Computed values

## rhombohedral Al3In4P3As4 [R3m], under biaxial strain of +1% in the (0001) plane
GFN1-xTB (tight binding) results
volume: 24.7 Å³ per atom

## PtZnAl4 [I422], +0.8% uniaxial strain along [001]
PET-OMAD-S (machine-learned potential) results
volume: 15.9 Å³ per atom

## trigonal Ge2Y2Te5 [P-3m1]
rev-vdW-DF2 results
volume: 30.9 Å³ per atom

## orthorhombic CaSrH4 [Cmc2_1], under 2 GPa pressure
PET-OMat-S (machine-learned potential) results
volume: 13.7 Å³ per atom

## tetragonal HgRb2F4 [I4/mmm], under 1 GPa pressure
r2SCAN results
volume: 20.2 Å³ per atom

## wolframite-type WNiO4, under biaxial strain of +1.5% in the (001) plane
PBE results
volume: 11.1 Å³ per atom
experiment: unstrained WNiO4 (P2/c): volume 10.65 Å³/atom (diffraction)

## LiAuSb [P4222]
rev-vdW-DF2 results
volume: 23.2 Å³ per atom

## Sn [Pm-3m]
LDA results
volume: 27.0 Å³ per atom
experiment: Sn (I41/amd): volume 27.06 Å³/atom (298 K, diffraction)

## orthorhombic FeNa2O4 [Cmcm]
PBE results
volume: 14.2 Å³ per atom

## trigonal Cu2Co3 [P3m1]
MEAM (force field) results
volume: 11.4 Å³ per atom

## cubic perovskite CrLaO3
PBEsol results
remark: not the ground state
volume: 11.4 Å³ per atom
experiment: volume 11.86 Å³/atom (diffraction)

## tetragonal Hg5Se4Te [I-4m2]
r2SCAN+D4 results
volume: 30.3 Å³ per atom

## cubic Fe3O4
PBE results
remark: not the ground state
volume: 11.0 Å³ per atom
experiment: volume 10.56 Å³/atom (diffraction)

## trigonal SiC [P3m1]
PET-OMAD-S (machine-learned potential) results
volume: 10.7 Å³ per atom
experiment: SiC (R3m): volume 10.33 Å³/atom (diffraction)

## monoclinic In6Se7 [P2_1/m], ε_[100] = +2%, uniaxial
PET-OMAD-S (machine-learned potential) results
volume: 25.5 Å³ per atom
experiment: unstrained In6Se7 (P21): volume 25.55 Å³/atom (diffraction)

## Ru2CoCu [Pmmm], -3% biaxial strain in the (001) plane
PBEsol results
remark: doubtful
volume: 11.8 Å³ per atom

## Rb3VO3F2 [Fmm2]
PBE+U results
volume: 20.7 Å³ per atom

## orthorhombic Zn3Mg2O5 [Imm2]
SevenNet-l3i5 (machine-learned potential) results
volume: 12.3 Å³ per atom

## trigonal BiAuSe2 [P3m1], under 8 GPa pressure
PET-OMat-S (machine-learned potential) results
volume: 22.7 Å³ per atom

## orthorhombic PbNi3TeO8 [Fdd2]
PBE+U results
volume: 13.6 Å³ per atom

## perovskite TaKO3, under biaxial strain of -2% in the (001) plane
rSCAN results
volume: 12.3 Å³ per atom
experiment: unstrained TaKO3 (Pm-3m): volume 12.69 Å³/atom (298 K, diffraction)

## monoclinic AlGaN2 [Pm]
PET-OMAD-S (machine-learned potential) results
volume: 10.9 Å³ per atom

## triclinic Te2Se7 [P1], under 2 GPa pressure
PET-OMAD-S (machine-learned potential) results
volume: 24.1 Å³ per atom

## rhombohedral NbScCS [R3m]
PBEsol results
volume: 13.9 Å³ per atom